HfTi<sub>3</sub> intermetallic (Imm2, #44) by RPBE -> electronic DOS in a window of about ±0.2 eV centered on the Fermi energy 1.033 states/eV per atom, Fermi-surface average of v<sub>F</sub> 2.683 10⁵ m/s
hexagonal WSi<sub>2</sub>, (0001) surface, 8.8 Å slab by r²SCAN -> surface formation energy 2.05 J m⁻²
Ga2TeSe (P-3m1), sheet, 4 layers by PBE+D3(BJ) -> cleavage energy E<sub>cl</sub> 0.35 J m⁻²
scandium aluminum nitride (ScAlN<sub>2</sub>) (R-3m, #166) by PBEsol -> V/N 9.7 Å^3/atom
TaSiC<sub>2</sub> (P6<sub>3</sub>mc, #186), nitrogen at the carbon position (next to 3 Si and 1 Ta), substituted fraction x = 1/16 by RPBE (remark: doubtful: it includes the strain energy of another functional's geometry) -> energy of substitution -0.44 eV
titanium tantalum carbide (Ti<sub>3</sub>Ta<sub>5</sub>C<sub>4</sub>) (P3m1, #156), zirconium at the titanium position (site 3 of 3), 16.7% Zr doping by PBEsol -> unit cell dimension a 3.061 angstrom, c lattice constant 19.71 angstrom, mean dopant–neighbour distance over the 6 closest atoms 2.300 angstrom, volumetric strain based on volume per atom 1.851 %
NaSbTe<sub>2</sub> (R-3m, #166), (11-20) surface, 4.4 Å slab by PBE0@PBE -> VBM depth below vacuum 5.17 eV
cinnabar CdTe (P3<sub>1</sub>21, #152) by PET-OMat-S (machine-learned potential) -> formation energy -0.36 eV atom⁻¹ [expt.: CdTe (F-43m): formation enthalpy = -23.5 kcal/mol (298 K)]
rutile SnO<sub>2</sub>, (001) surface, 6.4 Å slab by PET-OMat-S+D3(BJ) (machine-learned potential) -> surface formation energy 1.92 J m⁻²
indium antimonide (InSb), (110) surface, 9.2 Å slab by MS2 -> VBM depth below vacuum 4.69 eV [expt.: ionisation energy = 4.84 eV (single crystal, (110) face, 1x1 surface)]
titanium palladium germanide (TiPdGe) (P31m, #157), neutral germanium vacancy defect (next to 6 Pd and 3 Ti), 27 atoms per supercell, pure elements as reference by PBEsol -> E<sub>f</sub> 1.55 eV
gold antimonide (AuSb<sub>2</sub>) (Pa-3, #205), (001) surface, 6.8 Å slab by revPBE -> calculated VBM–CBM gap 0.00 eV [expt.: bulk AuSb2 (Pa-3): band gap = 0 eV (a metal, no gap)]
GeSSe, neutral selenium antisite on the germanium site in a sheet, 36-atom simulation cell, biaxially strained in-plane by -1%, relative to the pure elements by PBEsol -> E<sub>f</sub> 1.02 eV
Pt<sub>3</sub>PO<sub>4</sub>F<sub>3</sub> (R3, #146), nitrogen at the oxygen position (4-fold site), 12.5% N doping by HSE06 -> calculated max. energy gap near E<sub>F</sub> 2.014 eV, calculated ε(lowest unoccupied) − ε(highest occupied) 0.000 eV, net spin magnetic moment per cell 1 Bohr magnetons, maximum atom-resolved spin moment 0.203 Bohr magnetons
L12 PdCu3 (Pm-3m) by PW91 -> calculated VBM–CBM gap 0.00 eV [expt.: PdCu3 (Fm-3m): band gap = 0 eV (a metal, no gap)]
BiSbTe<sub>3</sub> (R3m, #160), isolated sheet, N = 3 layers by LDA -> electron affinity χ 4.70 eV
Mg (R-3m, #166), neutral magnesium vacancy (site 2 of 2), 27 atoms per supercell, pure elements as reference by MACE-MPA-0 (machine-learned potential) -> E<sub>f</sub> 0.82 eV
zinc sulfide (ZnS) (Cm, #8), copper at the zinc position (site 5 of 5), substituted fraction x = 1/15 by PBEsol (remark: doubtful) -> net spin magnetic moment per cell 0.003 Bohr magnetons, maximum atom-resolved spin moment 0.003 Bohr magnetons
hafnium platinum germanide (HfPtGe<sub>2</sub>) (Pmn2<sub>1</sub>, #31), (100) surface, 3.8 Å slab by PBEsol -> average nearest-neighbor distance 2.530 angstrom, slab thickness between the outermost nuclei 2.245 angstrom, separation of the closest pair of atoms 2.464 angstrom
Nb, (001)-oriented film, approximately 12 Å thick, with Mo on the outermost Nb sites by PBEsol -> calculated VBM–CBM gap 0.00 eV
Fe2O3 (R-3c) by MACE-MPA-0 (machine-learned potential) -> V/N 10.9 Å^3/atom [expt.: Fe2O3 (C2/c): volume = 10.07 Å³/atom (293 K, diffraction)]
zirconium tantalum carbide (ZrTa<sub>5</sub>C<sub>6</sub>) (C2/m, #12), (100) surface, 9.6 Å slab by PET-MAD-S 1.6 (machine-learned potential) -> surface formation energy 3.71 J m⁻²
BiSb<sub>5</sub>Te<sub>9</sub> (Cm, #8) by r2SCAN+D3(BJ) -> unit cell dimension a 22.35 angstrom, unit cell dimension b 4.296 angstrom, c lattice constant 10.64 angstrom, density 6.573 g/cm3, average nearest-neighbor distance 3.031 angstrom, β (conventional cell) 103.5 °
barium silver arsenide (BaAgAs) (P6<sub>3</sub>/mmc, #194), (11-20) surface, 4.6 Å slab by PBEsol -> calculated smallest direct gap 0.812 eV
Ti2Pd3 (Cmcm), (001) surface, 4.6 Å film by PBEsol -> average nearest-neighbor distance 2.507 angstrom, slab thickness between the outermost nuclei 2.232 angstrom, separation of the closest pair of atoms 2.494 angstrom
Pt4Se3S5, sheet by PBEsol (remark: doubtful: the cell and its end members may not have kept one structure) -> ΔE<sub>mix</sub> vs. isostructural 2D PtS<sub>2</sub> and 2D PtSe<sub>2</sub> 4.426 meV atom⁻¹
Zn6S3SeTe2 (Pmm2), neutral S vacancy (site 1 of 3), 24-atom cell, from the pure elements by MACE-MPA-0+D3(BJ) (machine-learned potential) -> E<sub>f</sub> 3.44 eV
Ge<sub>3</sub>Si<sub>2</sub>C (Imm2, #44), neutral carbon vacancy defect, 30 atoms per supercell, pure elements as reference by PET-MAD-S 1.6 (machine-learned potential) -> E<sub>f</sub> 0.05 eV
Ag<sub>9</sub>InGaBi intermetallic (P3, #143), neutral silver self-interstitial, 36-atom simulation cell by LDA -> electronic DOS in a window of about ±0.4 eV centered on the Fermi energy 0.290 states/eV per atom
GaIn<sub>4</sub>Sb<sub>4</sub>As (Imm2, #44) by r²SCAN -> In<sub>4</sub>GaAs<sub>5</sub>–In<sub>4</sub>GaSb<sub>5</sub> mixing energy (Imm2 endmembers as reference) 22.55 meV atom⁻¹
CoLiPO<sub>4</sub> (I-4, #82), (100) surface, 9.5 Å slab by PBEsol (remark: doubtful) -> surface formation energy 0.66 J m⁻²
Ga3AlO6 (R3), Si substituting for Ga (site 3 of 3), 1 in 12 by PBEsol -> unit cell dimension a 4.947 angstrom, c lattice constant 13.40 angstrom, mean dopant–neighbour distance over the 6 closest atoms 1.831 angstrom, volumetric strain based on volume per atom 0.370 %